{"compound": "omega-Ta", "lab value": "Ta (P-421m): volume = 18.41 Å³/atom (diffraction)", "method": "EAM (force field)", "volume per atom [Å3/atom]": 17.4}
{"compound": "BeHgSi2As4", "space_group": "I-4", "method": "MACE-MPA-0 (machine-learned potential)", "volume per atom [Å3/atom]": 22.1}
{"compound": "cubic CaSiO3 perovskite", "space_group": "Pm-3m", "lab value": "CaSiO3 (P-1): volume = 13.36 Å³/atom (diffraction)", "method": "LDA", "volume per atom [Å3/atom]": 8.8}
{"compound": "ordered RbSr0.5Ca0.5As0.5P0.5", "space_group": "Pmm2", "system": "1 + 1 superlattice", "method": "PET-OMat-S (machine-learned potential)", "volume per atom [Å3/atom]": 36.9}
{"compound": "AgPtCu2", "space_group": "P2/m", "system": "3 + 3 superlattice", "method": "EAM (force field)", "volume per atom [Å3/atom]": 13.8}
{"compound": "Hg2CuBSe4", "space_group": "I-4", "method": "PBEsol", "volume per atom [Å3/atom]": 22.0}
{"compound": "ordered Hf0.5Zr0.5CuSn0.5Si0.5P", "space_group": "Pmm2", "system": "1 + 1 superlattice", "method": "PET-MAD-S 1.6 (machine-learned potential)", "volume per atom [Å3/atom]": 16.2}
{"compound": "Sr2In2Sn3", "space_group": "C2/m", "method": "r2SCAN", "volume per atom [Å3/atom]": 30.4}
{"compound": "FeRuSi4", "space_group": "P4/mmm", "system": "1 + 1 superlattice", "method": "PET-OMat-S (machine-learned potential)", "volume per atom [Å3/atom]": 13.6}
{"compound": "A-type Y2O3", "lab value": "Y2O3 (Ia-3): volume = 14.90 Å³/atom (295 K, diffraction)", "method": "r2SCAN", "volume per atom [Å3/atom]": 13.5}
{"compound": "CdFrAs", "space_group": "P-6m2", "method": "HSE06", "volume per atom [Å3/atom]": 36.6}
{"compound": "In2Cu2PtPdZr2", "space_group": "P-4m2", "system": "1 + 1 superlattice", "method": "PBEsol", "volume per atom [Å3/atom]": 16.9}
{"compound": "SnTi2P", "space_group": "P63/mmc", "method": "PBEsol", "volume per atom [Å3/atom]": 17.5}
{"compound": "MgZnC", "space_group": "R-3m", "system": "4 + 4 superlattice", "method": "SevenNet-l3i5 (machine-learned potential)", "volume per atom [Å3/atom]": 12.1}
{"compound": "Sr2Fe2BiAsN", "space_group": "Cm", "system": "1 + 1 superlattice", "method": "PET-OMat-S (machine-learned potential)", "remark": "not the ground state", "volume per atom [Å3/atom]": 21.0}
{"compound": "ordered Mg0.5Zn0.5O", "space_group": "P4/mmm", "system": "3 + 3 superlattice", "method": "HSE06", "volume per atom [Å3/atom]": 9.6}
{"compound": "CuRbC2", "space_group": "P42/mmc", "lab value": "volume = 25.13 Å³/atom (diffraction)", "method": "MS-PBEl", "volume per atom [Å3/atom]": 26.8}
{"compound": "Mg4Ru2CuAg", "space_group": "P4/mmm", "system": "3 + 3 superlattice", "method": "HSE06", "volume per atom [Å3/atom]": 15.5}
{"compound": "ordered Pd3Al0.5In0.5", "space_group": "Fm-3m", "system": "1 + 1 superlattice", "method": "HSE06", "volume per atom [Å3/atom]": 15.3}
{"compound": "Na2SrSeS", "space_group": "P3m1", "system": "1 + 1 superlattice", "method": "PBEsol", "volume per atom [Å3/atom]": 25.6}
{"compound": "ordered GeAs0.5P0.5", "space_group": "Amm2", "system": "1 + 1 superlattice", "method": "r2SCAN", "volume per atom [Å3/atom]": 19.1}
{"compound": "In2AgCuTe4", "space_group": "Pm", "system": "1 + 1 superlattice", "method": "r2SCAN", "volume per atom [Å3/atom]": 32.4}
{"compound": "InMn3Cr2", "space_group": "P4/mmm", "method": "optB86b-vdW", "volume per atom [Å3/atom]": 12.3}
{"compound": "SnIn", "space_group": "P-3m1", "system": "2 + 2 superlattice", "method": "HSE06", "volume per atom [Å3/atom]": 26.9}